First-principles data

[r2SCAN+rVV10] BaCu2Sn2 in No. 12: B_0 = 49 GPa
[HSEsol] orthorhombic ZnSnN2 in No. 33: calculated E_g^dir = 1.43 eV, density = 6.71 g/cm³, energy relative to the most stable decomposition products = -63 meV/atom
[G0W0 from r2SCAN] Sn4SbTe5 in I4/mmm, start: r²SCAN: τ_e at 2 eV (G₀W₀) = 10.5 fs, G₀W₀ IMFP for 2 eV electrons = 13.0 nm, hot-hole lifetime at 2 eV (G0W0) = 19.0 fs, hole λ_inel (2 eV, G₀W₀) = 15.0 nm, G₀W₀ IMFP for 5 eV electrons = 2.1 nm
[r2SCAN] Sc3SbSe2 in C2/c: ratio of the two largest principal plasma energies (smaller/larger) = 0.91, solar absorption efficiency of a flat surface = 55 %, daylight transmittance at a film thickness of 10 nm = 50 %, Q_LSP (−ε′/ε″) at 633 nm = 0.00, R at 633 nm = 27 %, absolute reflectance anisotropy between polarizations at 633 nm = 0 points
[r2SCAN] Ca2Pd3Ge in R-3m: signed spin polarisation of the current (majority +, minority −) = 0.00 %, smallest principal value of the plasma frequency tensor = 3.44 eV, largest principal value of the plasma frequency tensor = 5.33 eV, bulk resistivity times mean free path, ρ_0λ = 21.0 10⁻¹⁶ Ω m², best-axis resistivity scaling figure of merit ρ_0 × λ = 13.9 10⁻¹⁶ Ω m², product of bulk resistivity and mean free path along the least favourable axis = 28.3 10⁻¹⁶ Ω m²
[r2SCAN+rVV10] Sr4LaTe5 in No. 87: density = 5.20 g/cm³, energy relative to the most stable decomposition products = 32 meV/atom, cohesive energy per atom = 4.42 eV per atom, electronic DOS g(E_F) = 0.32 per eV per atom
[r2SCAN] Zr2SiN in No. 194: density = 6.03 g/cm³, energy relative to the most stable decomposition products = 228 meV/atom, cohesive energy per atom = 6.45 eV per atom, electronic DOS g(E_F) = 0.39 per eV per atom
[DD-RSH-CAM with spin-orbit coupling] SbSiTe3 in R-3: calculated bandgap = 0.7 eV [expt.: band gap 0.6 eV (powder, optical absorption edge)]
[LDA] V3PN in No. 63, compare: mixture: LDA equilibrium volume = 10.54 Å^3/atom, E_f (LDA) = -1.182 eV per atom
[r2SCAN] BaSrAuSi3 in No. 69: magnetic moment per atom = 0.0 μB/atom
[a fit to the RPA's screening (on r2SCAN's bands)] SrC4O4 in No. 140: inverse screening radius = 1.37 Å⁻¹
[r2SCAN] Sr2La2MgTi3O12 in P1, (010) surface: surface formation energy = 1.3 J m⁻²
[r2SCAN] Zr2SiSb3 in No. 11: volume = 22 Å^3/atom
[HSE06] GeSi7 in I-43m: calculated bandgap = 1.1 eV
[HSEsol] TiSn2O4 in No. 135: formation energy per atom = -2.1 eV per atom
[r2SCAN] AlNbO4 in No. 13: B_0 = 219 GPa